1. LiMgCd2ZnInS6 (P2/m): r2SCAN+rVV10 volume 22.9 Å³/atom
2. ScInAl2O6 (P2/m): r²SCAN formation energy -3.06 eV/atom
3. TaMnCoAl (F-43m): HSE06 theoretical band gap 1.49 eV
4. Zr3Ga2N2(10-17) slab (R-3m): r²SCAN work function 3.20 eV
5. WReCo2B2 (Pmn21): r²SCAN magnetic moment 0.00 μB/atom
6. Ba4Sc2Zr2O11 (P4/mmm), interstitial He atom (He_i): r²SCAN binding energy of one added He atom -0.40 eV, volume that one added He atom takes up 2.4 Å³, change of the cell's net moment with one He atom added 0.00 μB
7. MgBeF4 (I41/amd): HSE06 volume 9.7 Å³/atom
8. Cd15PbGe8Si8P32(01-1) slab (P1): r²SCAN surface energy 0.68 J/m2
9. Zr4W3Re5 (Pm): r²SCAN bulk modulus 251 GPa
10. Hf2Zr2WC5 (P63/mmc): PBEsol shear modulus 195 GPa, Young's modulus 471 GPa
11. TlCu4Au3O12 (Im-3): r²SCAN volume 10.4 Å³/atom
12. MnTiN2 (Pna21): r²SCAN theoretical band gap 1.45 eV
13. Ba4Hf2C2O7 (P4/nmm): r²SCAN bulk modulus 84 GPa
14. Zn2Be2SeS3 (P21): r2SCAN+rVV10 volume 17.3 Å³/atom
15. Ba2SrMoO6 (P21/c): r²SCAN formation energy -2.87 eV/atom
16. rhodium(III) oxide (Rh2O3) (Pbcn), (211) slab: r²SCAN surface energy 1.96 J/m2
17. K2Hf4Ta2N9 (C2/m): r2SCAN+rVV10 formation energy -1.54 eV/atom
18. CaNdNiTaO6 (P21): r2SCAN+U, with HSE06's ε∞ highest vibration at Γ, with the longitudinal shift 788 cm⁻¹
19. calcite-type indium borate, interstitial H atom (H_i): r2SCAN, against HSE06's band edges defect's donor level, below the conduction-band bottom 0.71 eV, defect's acceptor level, above the valence-band top 3.99 eV, defect's deepest level, from the nearer band edge 0.71 eV, formation energy of interstitial H⁺ at the valence-band top, from H2 gas -1.59 eV
20. cesium nitrate (CsNO3) (R3m): HSEsol magnetic moment 0.00 μB/atom
21. Cu16Sb2Si7Se23 (P1): r2SCANh magnetic moment 0.00 μB/atom
22. GaHfO3 (P-31m): HSE06 theoretical band gap 3.81 eV
23. ScTiTaOs4Al (P4/mmm), (312) surface: r²SCAN work function 4.08 eV
24. Li2CdSiS4 (P-421m): HSE06 theoretical least direct gap 4.06 eV, theoretical band gap with spin-orbit coupling 3.83 eV [observed: Li2CdSiS4 (Pmn21): band gap = 3.76 eV; Li2CdSiS4 (orthorhombic, Pmn21): band gap = 3.76 eV]
25. Ba40MoCBi15O15(121) slab (Cm): r2SCAN+rVV10 (remark: perhaps lowered by a distortion) surface energy 0.47 J/m2
26. Pd12Ag6Tl (R-3), interstitial B atom (B_i): r²SCAN binding energy of one added B atom 1.59 eV, volume that one added B atom takes up 8.6 Å³, change of the cell's net moment with one B atom added 0.00 μB
27. LiWIn26P26 (F-43m): r²SCAN largest atomic moment 3.11 μB, magnetisation 0.00 T, lead of parallel spins over the best other order -5 meV per magnetic atom
28. Y6BeC5 (P63/mcm): r2SCAN+rVV10 density 4.82 g/cm³, energy above competing phases 37 meV/atom, cohesive energy 6.11 eV/atom, states at Fermi level 0.08 per eV per atom
29. Ba2O (P-3m1): r2SCAN+rVV10 volume 32.0 Å³/atom
30. BaScSbS (P4/nmm): r2SCAN+rVV10 volume 28.6 Å³/atom
31. Au2GaGe3As (Pmma): r²SCAN density 8.30 g/cm³, energy above competing phases 92 meV/atom, cohesive energy 3.49 eV/atom, states at Fermi level 0.16 per eV per atom
32. Mn2GaB2 (Cmmm): r²SCAN magnetic moment 0.00 μB/atom